{"compound": "ScPS", "space_group": "P4/nmm", "method": "PBEsol", "remark": "doubtful", "lowest optical phonon at the zone centre (negative if imaginary) [cm⁻¹]": -211.4}
{"compound": "SrPdMg", "space_group": "P-6m2", "system": "on the lattice of SrPdIn", "method": "r2SCAN", "density of states within about 0.2 eV of the Fermi level [states/eV per atom]": 0.422, "mean Fermi velocity [10⁵ m/s]": 6.716, "Drude plasma energy (mean over directions) [eV]": 4.803, "Drude plasma energy (in the basal plane) [eV]": 5.200, "Drude plasma energy (along c) [eV]": 3.892, "resistivity times mean free path, ρλ (mean over directions) [10⁻¹⁶ Ω m²]": 16.81}
{"compound": "TiTa2W3", "space_group": "Cmm2", "method": "PBEsol", "volume [Å³ per atom]": 16}
{"compound": "AlGaPBi", "space_group": "Cc", "method": "MACE-MPA-0 (machine-learned potential)", "volume [Å³ per atom]": 26}
{"compound": "YCu3As2", "space_group": "P-3m1", "method": "r2SCAN", "formation energy [eV per atom]": -0.6}
{"compound": "PtNi", "space_group": "R-3m", "measured": "Ni0.5Pt0.5 (alloy, Fm-3m): ordered moment 0.28 μB (for Ni, magnetic diffuse neutron scattering)", "method": "PBEsol", "density of states within about 0.2 eV of the Fermi level [states/eV per atom]": 1.477, "mean Fermi velocity [10⁵ m/s]": 3.334, "spin polarisation near the Fermi level [%]": -63.34, "largest spin moment on one atom [μB]": 0.766}
{"compound": "Ti6CN5", "space_group": "P-3m1", "method": "LDA", "volume [Å³ per atom]": 9}
{"compound": "Cu2PtNiAl2", "space_group": "P4mm", "method": "PBEsol", "remark": "doubtful: the cell is unstable against strain in DFT", "elastic constant C11 [GPa]": 130.0, "elastic constant C12 [GPa]": 193.8, "elastic constant C13 [GPa]": 152.5, "elastic constant C33 [GPa]": 240.8, "elastic constant C44 [GPa]": 109.2}
{"compound": "CaZn4", "space_group": "I4/mmm", "method": "HSE06", "remark": "without LO-TO splitting", "highest zone-center phonon [cm⁻¹]": 186}
{"compound": "FrAu2CuS2", "space_group": "C2/m", "method": "HSE06", "calculated smallest direct gap [eV]": 2.756}
{"compound": "δ-Pd2Al3", "system": "-1% biaxial strain in the (11-20) plane", "method": "SCAN", "calculated band gap [eV]": 0.0}
{"compound": "LuAl2Si2", "space_group": "P-3m1", "system": "+1.6% biaxial strain in the (0001) plane", "method": "rev-vdW-DF2", "volume [Å³ per atom]": 20}
{"compound": "magnesium scandium selenide spinel", "method": "MACE-MPA-0 (machine-learned potential)", "formation energy [eV per atom]": -1.6}
{"compound": "Mg3Ir2RhSn3", "space_group": "P-62m", "method": "r2SCAN", "formation energy [eV per atom]": -0.4}
{"compound": "Ba2CoZnO2Se2", "space_group": "P3m1", "method": "r2SCAN", "remark": "not the ground state", "formation energy [eV per atom]": -1.8}
{"compound": "B2 rhodium aluminide", "space_group": "Pm-3m", "method": "optPBE-vdW", "remark": "without LO-TO splitting", "highest zone-center phonon [cm⁻¹]": 268}
{"compound": "Ag2ZnSiS2Se2", "space_group": "C2", "method": "r2SCAN", "calculated smallest direct gap [eV]": 1.379}
{"compound": "CdSiS3", "space_group": "R-3", "method": "vdW-DF-C09", "remark": "without LO-TO splitting", "highest zone-center phonon [cm⁻¹]": 454}
{"compound": "ordered In0.8Al0.2Sb", "space_group": "I-4m2", "method": "r2SCAN", "calculated smallest direct gap [eV]": 0.373}
{"compound": "HfTaIn4", "space_group": "P4/mmm", "system": "+1% biaxial strain in the (001) plane", "method": "MS2", "density of states within about 0.2 eV of the Fermi level [states/eV per atom]": 0.489}
{"compound": "Al2InGaAsSb3", "space_group": "Amm2", "method": "AM05", "formation energy [eV per atom]": -0.1}
{"compound": "MgO2", "space_group": "Pa-3", "measured": "MgO2 (Pa-3): optical gap 4.41 eV (nanostructure, UV-Vis absorption)", "method": "HSE06", "calculated smallest direct gap [eV]": 6.689}
{"compound": "V2O", "space_group": "P-3m1", "method": "PBEsol+DMFT", "largest lasting moment of a d shell in the paramagnet [μB]": 0.318, "largest instantaneous moment of a d shell [μB]": 1.866, "mass enhancement of the quasiparticles": 1.495}
{"compound": "Sr2CaSbCl3", "space_group": "P4/mmm", "method": "HISS", "calculated band gap [eV]": 2.7}
{"compound": "AuSn2In", "space_group": "P4/mmm", "method": "vdW-DF", "density of states within about 0.2 eV of the Fermi level [states/eV per atom]": 0.390, "mean Fermi velocity [10⁵ m/s]": 11.63}
{"compound": "KRhS2", "space_group": "R-3m", "method": "PBEsol", "remark": "doubtful: the gap is so narrow that the bands may be crossed or inverted", "calculated band gap [eV]": 0.0}
{"compound": "Ag2CdSnTe4", "space_group": "I-42m", "method": "PBEsol", "lowest optical phonon at the zone centre (negative if imaginary) [cm⁻¹]": 28.16}
{"compound": "InGa6Sb7", "space_group": "R3m", "method": "PET-OMAD-S (machine-learned potential)", "formation energy [eV per atom]": -0.1}
{"compound": "NaFeS3", "space_group": "R-3", "system": "-2% biaxial strain in the (0001) plane", "method": "PET-MAD-S 1.6 (machine-learned potential)", "remark": "doubtful: it relaxed to a cell whose proportions differ from the given one's by over 8%", "lowest optical phonon at the zone centre (negative if imaginary) [cm⁻¹]": 44.92}
{"compound": "Pt7Ni", "space_group": "Fm-3m", "method": "EAM (force field)", "volume [Å³ per atom]": 14}
{"compound": "YAuAgGa", "space_group": "Imm2", "method": "HISS", "calculated band gap [eV]": 0.0}
{"compound": "HfZnCuAl", "space_group": "F-43m", "method": "HISS", "volume [Å³ per atom]": 15}